{"compound": "Pd8GeSi3", "space_group": "Pm", "method": "PBEsol", "calculated band gap [eV]": 0.0}
{"compound": "rhombohedral MgNiFe4O8", "space_group": "R3m", "system": "[11-20]–[0001] shear strain: +3.38%", "method": "rigid-ion Morse (force field)", "energy relative to the unstrained cell [meV/atom]": 1.977, "shear stress [GPa]": 1.848}
{"compound": "calcium-ferrite-type CaCo2O4", "system": "uniaxial [100] strain of +1%", "method": "PBEsol", "energy relative to the unstrained cell [meV/atom]": 0.723, "uniaxial stress, positive in tension [GPa]": 2.707}
{"compound": "monoclinic Mg10GeBi", "space_group": "C2", "system": "(001) biaxial strain, ε = +2.4%", "method": "AM05", "density of states within about 0.4 eV of the Fermi level [states/eV per atom]": 0.436, "mean in-plane stress, positive in tension [GPa]": 1.320}
{"compound": "Sc2In3AlN6", "space_group": "Fmmm", "system": "Fmmm order with 67% unlike pairs", "method": "r2SCAN", "energy relative to the Pmmm order [meV/atom]": -2.497}
{"compound": "HfTi2SiO8", "space_group": "Pm", "system": "+3% uniaxial strain along [010]", "method": "r2SCAN", "volume [Å³/atom]": 10}
{"compound": "trigonal Hf2TaS5Se", "space_group": "P3m1", "method": "PBE+D3(BJ)", "density of states within about 0.2 eV of the Fermi level [states/eV per atom]": 0.283}
{"compound": "monoclinic PdTi3Ge2Si2", "space_group": "Pm", "method": "PBEsol", "formation energy [eV/atom]": -0.4}
{"compound": "rutile TiO2", "system": "under an applied pressure of 7.5 GPa", "method": "r2SCAN", "calculated band gap [eV]": 2.4, "experiment": "TiO2 (rutile, P42/mnm) at ambient pressure: band gap = 3.05 eV (298 K)"}
{"compound": "trigonal Mg3S2Te", "space_group": "P3m1", "method": "LDA", "formation energy [eV/atom]": -1.2}
{"compound": "CdI2-type SnSe2", "system": "uniaxial [1-100] strain of +1%", "method": "PBE+D3(BJ)", "volume [Å³/atom]": 26, "experiment": "unstrained SnSe2 (P-3m1): volume = 25.64 Å³/atom (diffraction)"}
{"compound": "cubic ordered Cd0.5Zn0.5Al2O4", "space_group": "F-43m", "method": "MACE-MPA-0+D3(BJ) (machine-learned potential)", "longitudinal speed of sound in a polycrystal [km/s]": 7.724, "transverse speed of sound in a polycrystal [km/s]": 3.979, "elastic Debye temperature [K]": 614.3}
{"compound": "trigonal Sc2AlN3", "space_group": "P-3m1", "system": "uniaxial [0001] strain of -1.2%", "method": "PBEsol", "remark": "doubtful: the gap is so narrow that the bands may be inverted", "electron effective mass [m_e]": 0.30}
{"compound": "CaCu5-type SrCu5", "space_group": "P6/mmm", "method": "PBEsol", "density of states within about 0.2 eV of the Fermi level [states/eV per atom]": 0.493}
{"compound": "monoclinic ordered GeSe0.25S0.25Te0.5", "space_group": "P2/m", "method": "MACE-MPA-0 (machine-learned potential)", "volume [Å³/atom]": 24}
{"compound": "tetragonal In5AlP6", "space_group": "P-4m2", "system": "under an applied pressure of 6 GPa", "method": "PBEsol", "electron effective mass [m_e]": 0.31}